Computed values

orthorhombic CsLaMgTe3 (Cmcm) / HSE06 / computed minimum vertical gap between the valence and conduction bands 2.65 eV / computed E$_g$ (with SOC) 2.27 eV
Al$_3$MgLa$_6$AsSe$_{13}$ (P3, trigonal) / HSE06 / computed minimum vertical gap between the valence and conduction bands 2.54 eV / computed E$_g$ (with SOC) 2.31 eV
VNbTi$_3$O$_{11}$ (P2$_1$/m, monoclinic) / HSE06 / computed minimum vertical gap between the valence and conduction bands 3.00 eV / computed E$_g$ (with SOC) 2.30 eV
La3Sc2Ga3O12 (Ia-3d) / HSE06 / computed minimum vertical gap between the valence and conduction bands 5.02 eV / computed E$_g$ (with SOC) 4.99 eV
W$_2$Rb$_3$O$_8$ (P$\bar{1}$, triclinic) / HSE06 / computed minimum vertical gap between the valence and conduction bands 4.81 eV
FeAg$_2$Na$_4$Cl$_8$ (I4/mmm, tetragonal) / HSE06 / computed minimum vertical gap between the valence and conduction bands 3.15 eV
HfCuRbS$_3$ (Cmcm, orthorhombic) / HSE06 / computed minimum vertical gap between the valence and conduction bands 1.67 eV / computed E$_g$ (with SOC) 1.65 eV; vs expt.: band gap = 1.7 eV (powder, diffuse reflectance)
Hf$_3$GeNbO$_{18}$As$_3$ (Cm, monoclinic) / HSE06 / computed minimum vertical gap between the valence and conduction bands 4.91 eV / computed E$_g$ (with SOC) 4.67 eV
NbBi$_6$O$_8$Cl$_7$ (P2$_1$/m, monoclinic) / HSE06 / computed minimum vertical gap between the valence and conduction bands 3.12 eV / computed E$_g$ (with SOC) 2.58 eV
TaTiSrKN$_4$ (P4/nmm, tetragonal) / HSE06 / computed minimum vertical gap between the valence and conduction bands 1.34 eV
LiCu2PS4 (Pnma) / HSE06+D3 / computed minimum vertical gap between the valence and conduction bands 2.84 eV / density ρ 3.44 g/cm³ / formation energy ΔE$_{cp}$ relative to the most competing phases 40 meV atom⁻¹
Bi7CuIn4Ta3ReO28 (P1) / HSE06 / computed minimum vertical gap between the valence and conduction bands 1.66 eV / density ρ 8.35 g/cm³